PBE+D3(BJ) run on Janus SnSSe (P3m1), (0001) plane strained biaxially by -2.4% finished: static dielectric constant = 16.9
LDA run on Sn3SiC4 (P-43m) finished: static dielectric constant = 12.8
PBE run on Ge2SnTiO6 (R3m) finished: static dielectric constant = 31.8
r2SCAN run on LiBPbO4 (I-4) finished: static dielectric constant = 10.5
PBE run on argutite (germanium dioxide) (remark: doubtful) finished: static dielectric constant = 15.5; vs observed: static permittivity = 14.5 (single crystal, in the basal plane, infrared reflectance)
PBEsol run on Ba2ZrTiO6 (Fm-3m) finished: static dielectric constant = 107.7
LDA run on GaCdS2Cl (P2/m) (remark: doubtful) finished: static dielectric constant = 18.9
PBEsol run on ZrSiO4 (I41/a), on the lattice of ZrGeO4 finished: static dielectric constant = 18.3; vs observed: unstrained ZrSiO4 (tetragonal, I41/amd): static permittivity = 12
PBEsol run on wurtzite BP (P63mc) finished: static dielectric constant = 9.4; vs observed: BP (zincblende, F-43m): static permittivity = 11 (300 K)
PBEsol run on calcium phosphide (Ca3P2) (P-3m1), uniaxially strained by -1% along [11-20] finished: static dielectric constant = 16.5
PBEsol run on scandium tantalate (ScTaO4) (P-1) finished: static dielectric constant = 19.9
LDA run on rock-salt rubidium iodide (Fm-3m) finished: static dielectric constant = 4.9; vs observed: static permittivity = 4.55 (4.2 K)
PBEsol run on GeSi4C5 (I-4), at the lattice parameters of SnSi4C5 finished: static dielectric constant = 10.9
PBE run on cubic barium fluoride (Fm-3m), uniaxially strained by -0.8% along [111] finished: static dielectric constant = 8.9; vs observed: unstrained BaF2 (Fm-3m): static permittivity = 7.32
PBEsol run on In2GaAlO6 (P-6m2), +3.6% biaxial strain in the (0001) plane, other dimensions held finished: static dielectric constant = 13.7
PBE+D3(BJ) run on PtSO (R3m) finished: static dielectric constant = 13.0